First-principles data

ZnZrO3 (I4/mcm) by r2SCAN → E_form -2.47 eV per atom
Nb2Sn3Pb (#43) by PET-MAD-S 1.6 (machine-learned potential) → E_form -0.05 eV per atom
Ta7Co6 μ phase, (0001) biaxial strain, ε = -1% by r2SCAN → lattice strain Δd/d0 of the (0001) planes 0.761 %
L21 VFe2Al, (001) biaxial strain, ε = +0.5% by PBEsol → D(E) averaged from about 0.2 eV below to about 0.2 eV above EF 0.106 states/eV per atom, strain energy 0.835 meV/atom, mean in-plane stress (negative in compression) 2.449 GPa
MnCo2Ga3 (P4/mmm) by PBEsol → cell parameter a 2.775 Å, c-axis length 9.261 Å, ρ 8.896 g/cm3, ⟨dNN⟩ 2.477 Å
PdNiAu6 (#139), +2% biaxial strain parallel to (001), zero out-of-plane strain by EAM (force field) → strain energy 13.23 meV/atom, mean in-plane stress (negative in compression) 6.277 GPa
Hg3BeS2Se2 (#35) by PET-MAD-S 1.6 (machine-learned potential) → E_form -0.43 eV per atom
Cu3ScAl2Se6 (#5) by HSE06+D3 → calculated band-gap energy 2.48 eV
Sc2VPO8 (#119), P = 6 GPa by PBEsol → CBM effective mass 1.49 m₀
AuGaSTe (#160), same cell size and shape as InGaSTe by LDA → D(E) averaged from about 0.2 eV below to about 0.2 eV above EF 0.474 states/eV per atom, mean Fermi speed 4.559 10⁵ m/s
WRu (#221) by HISS → magnetic moment 0.80 μB/atom
GdLa3O (#123) by LDA (VWN) → magnetic moment 0.00 μB/atom
Pt4CoNi5 (#123) by PBEsol → elastic stiffness constant C44 139.6 GPa, ν_VRH 0.315, longitudinal wave velocity of the polycrystalline aggregate 5.060 km/s, S-wave velocity of the polycrystalline material 2.628 km/s, θD^el 378.3 K
Gd2Ni8SiGe (#71) by PBEsol → calculated band-gap energy 0.00 eV
Na2Mg2AsP (#115), same cell size and shape as Na2Cd2AsP by TPSS → CBM effective mass 0.11 m₀
C14H4S12 (P21), -2.4% uniaxial strain along [100] by HSE06+D3 → volume 16.5 Å³ per atom [measured: unstrained C14H4S12 (P21): volume = 16.21 Å³/atom (210 K, diffraction)]